Calculated properties

When AgCuCl2 in P-4m2, No. 115 is calculated with PBE0, the computed band gap is 2.10 eV.
When ZrHf2SiO8 in I-4m2, No. 119 is calculated with r2SCAN, the hole mass (harmonic mean over directions) is 2.820 m_e.
We ran PBE on Mn2SrO4 in C2/c, No. 15 (+1.5% strain applied along the [100] axis) and found that its magnetic moment is 0.00 μB per atom.
We ran r2SCAN on Zn2CdMgO4 in Pm, No. 6 (+4.5% shear, axes [100] and [010]) and found that its hole mass (harmonic mean over directions) is 0.714 m_e, its energy relative to the unstrained cell is 2.472 meV/atom and its shear stress is 1.386 GPa.
When CrTeO6 in P4mm, No. 99 is calculated with PET-OMat-S (machine-learned potential), the elastic constant C44 is 5.58 GPa and the Poisson's ratio (Hill average) is 0.342.
We ran PBE0 on Al2InAs3 in P3m1, No. 156 (+1.6% strain applied along the [0001] axis) and found that its computed smallest direct gap is 2.166 eV.
When Ge3Si2C3 in P3m1, No. 156 is calculated with RPBE, the density of states within about 0.2 eV of the Fermi level is 0.117 states/eV per atom.
When SnGeN2 in Ima2, No. 46 is calculated with vdW-DF-C09, the electron effective mass is 0.25 electron masses.
When BaTiO3 in Amm2 (+2% uniaxial strain along [010]) is calculated with PBEsol, the computed smallest direct gap is 2.725 eV. When unstrained BaTiO3 (tetragonal, P4mm) is measured, the smallest direct gap is 3.13 eV (single crystal, 298 K, from k^2 extrapolation, optical absorption edge).
When Ta10Ge3Si3 in Fmm2 is calculated with PET-OMat-S (machine-learned potential), the lowest optical phonon at the zone centre (negative if imaginary) is 75.51 cm⁻¹.
We ran LDA on ZrS in P63/mmc, No. 194 and found that its volume is 16.7 Å³ per atom. Experiment gives ZrS (P4/nmm) a volume of 19.88 Å³/atom (diffraction).
We ran rev-vdW-DF2 on α-SnSe in Pnma, No. 62 (+0.5% strain applied along the [100] axis) (remark: doubtful: the k-points may have missed a band edge, or a crossing of bands) and found that its electron effective mass is 0.21 electron masses.
We ran PBEsol on Nb2O5 in Pmmn (+1% uniaxial strain along [001]) (remark: without LO-TO splitting) and found that its highest zone-center phonon is 963 cm⁻¹. In experiments on unstrained Nb2O5 (H, P2/m), the highest zone-centre phonon is 995 cm⁻¹ (298 K).
When SnZrPb2O6 in R3m, No. 160 (external pressure of 5 GPa) is calculated with HSE06@PBE, the computed band gap is 4.06 eV.
When a nanosheet of SnZrSSe3 (uniaxial ε = +1.2% along the shortest lattice translation) is calculated with rSCAN, the work function is 6.31 eV.
We ran PBE+D3(BJ) on MoWO4 in P-3m1, No. 164 (remark: without LO-TO splitting) and found that its highest zone-center phonon is 726 cm⁻¹.
We ran PBE on Pb6AgAu in R-3m, No. 166 and found that its density of states within about 0.2 eV of the Fermi level is 0.452 states/eV per atom.
We ran PBEsol on HfNiF6 in Fm-3m, No. 225 (remark: doubtful: it includes the strain energy of another functional's geometry) and found that its formation energy is -2.93 eV per atom.
We ran r2SCAN on a nanosheet of VSe2 (uniaxial ε = +1% along the shortest lattice translation) (remark: not the ground state; doubtful) and found that its work function is 4.99 eV.
When NbMo2 in Fmmm is calculated with PET-OMat-S (machine-learned potential), the volume is 16.6 Å³ per atom.
When hexagonal La2O3 in P-3m1 is calculated with LDA (remark: doubtful), the hole mass (harmonic mean over directions) is 1.622 m_e.
We ran PBE on TiPdSn in F-43m (on the lattice of HfPdSn) and found that its computed band gap is 0.45 eV.
We ran HSE06@PBE on SnGe3Se4 in Pm, No. 6 (-2% strain applied along the [100] axis) and found that its computed band gap is 0.99 eV.
When alpha-GeTe in R3m (-2.4% biaxial strain in the (0001) plane, other dimensions held) is calculated with MACE-MPA-0 (machine-learned potential), the lowest optical phonon at the zone centre (negative if imaginary) is 115.3 cm⁻¹.